alpha-Sr2V2O7 (P-1): theory against experiment

Band gap
- calculated, DD-RSH-CAM with spin-orbit coupling: 7.09 eV
- calculated, r²SCAN: 3.82 eV
- calculated, G0W0 with spin-orbit coupling: 6.00 eV
- calculated, an optimally tuned hybrid with spin-orbit coupling: 5.96 eV
- calculated, r²SCAN+U: 3.85 eV
- calculated, PBE0: 5.87 eV
- calculated, HSE06: 5.06 eV
- expt.: 2.97 eV (powder, UV-visible absorption edge)